DFT results

Measurements on unstrained Au5Sn (R32) find a volume of 17.88 Å³/atom (diffraction).
Task: estimate the DFT-PBE result for Au5Sn (R32) (biaxially strained by -2.25% in the (0001) plane).
Answer: atomic volume 18.5 Å³/atom